Calculations on Cu2ZnSnTe3Se (space group Cm) with DFT (r2SCAN) yield a heat of formation of -0.32 eV per atom.
With DFT (r2SCAN), we obtain for Ba6Pt (space group No. 62) a heat of formation of -0.34 eV per atom.
With DFT (r2SCAN), we obtain for Ca4Ge2O (space group No. 11) a heat of formation of -1.29 eV per atom.
In the lab, ScNi (Pm-3m) shows a formation enthalpy of -0.463 eV per atom (give or take 0.024, by direct synthesis calorimetry). With DFT (r2SCAN), we obtain for ScNi (space group No. 221) a heat of formation of -0.47 eV per atom.
With DFT (r2SCAN), we obtain for Cu4HfTe4 (space group I-42m) a heat of formation of -0.36 eV per atom.
With DFT (r2SCAN), we obtain for Zr32ON40 (space group No. 12) (spin-paired calculation) a heat of formation of -1.86 eV per atom.
Calculations on AgCdGaTe3 (space group No. 20) with DFT (r2SCAN) yield a heat of formation of -0.41 eV per atom.
Calculations on Ag2SnSeS2 (space group Cmc21) with r2SCAN+rVV10 yield a heat of formation of -0.28 eV per atom.
Calculations on NaCu2S2 (space group No. 164) with DFT (r2SCAN) yield a heat of formation of -0.64 eV per atom.
Calculations on Ca3Ga2Ge3 (space group No. 62) with DFT (r2SCAN) yield a heat of formation of -0.63 eV per atom.
Calculations on CuFe(NO)(CN)5 (space group No. 107) with r2SCAN+rVV10 yield a heat of formation of 0.35 eV per atom.
Calculations on Bi2Mo3O12 (space group P21/c) with DFT (r2SCAN) yield a heat of formation of -1.91 eV per atom.
With DFT (r2SCAN), we obtain for ZrTa2AlC2 (space group No. 194) a heat of formation of -0.74 eV per atom.
With DFT (r2SCAN), we obtain for CaNiGa6 (space group No. 123) a heat of formation of -0.40 eV per atom.
Calculations on PtIn31Sb32 (space group No. 215) with r2SCAN+rVV10 yield a heat of formation of -0.18 eV per atom.
Calculations on CuAu-ordered silver indium sulfide with r2SCAN+rVV10 yield a heat of formation of -0.55 eV per atom.
Calculations on Ba2SrMoO6 (space group No. 14) with DFT (r2SCAN) yield a heat of formation of -2.87 eV per atom.
With r2SCAN+rVV10, we obtain for orthorhombic lanthanum yttrium oxide (space group No. 62) a heat of formation of -3.82 eV per atom.
Calculations on SrAg2GeS4 (space group No. 23) with r2SCAN+rVV10 yield a heat of formation of -0.89 eV per atom.
With r2SCAN+rVV10, we obtain for Bi2MgSnO6 (space group No. 14) a heat of formation of -1.86 eV per atom.
Calculations on SrYScTe4 (space group No. 10) with hybrid DFT (HSE06) yield a heat of formation of -1.65 eV per atom.
Calculations on Al2SbAs (space group P-4m2) with r2SCAN+rVV10 yield a heat of formation of -0.39 eV per atom.
Calculations on SrZr3O (space group Cmcm) with DFT (r2SCAN) yield a heat of formation of -0.96 eV per atom.
With DFT (r2SCAN), we obtain for Ag26CrF27 (space group No. 225) a heat of formation of -1.24 eV per atom.
Calculations on CdInF5 (space group No. 15) with DFT (r2SCAN) yield a heat of formation of -2.62 eV per atom.
With r2SCAN+D4, we obtain for Bi2Sb2Te2S (space group R-3m) a heat of formation of -0.12 eV per atom.
Calculations on NaCrO(AsO4) (space group No. 15) with DFT (r2SCAN) yield a heat of formation of -1.86 eV per atom.
With hybrid DFT (HSE06), we obtain for NaNd3GeS7 (space group No. 173) a heat of formation of -1.73 eV per atom.
When LaAlO3 (R-3c) is measured, the formation enthalpy is -3588 kJ/mol for La2Al2O6 (298 K). With DFT (r2SCAN), we obtain for rhombohedral lanthanum aluminate a heat of formation of -3.62 eV per atom.
With r2SCAN+rVV10, we obtain for Tb2PdGe2 (space group C2/m) a heat of formation of -1.04 eV per atom.
Calculations on CuAlSeS (space group No. 9) with DFT (r2SCAN) yield a heat of formation of -0.86 eV per atom.
Calculations on CeCoAl (space group No. 12) with DFT (r2SCAN) yield a heat of formation of -0.47 eV per atom.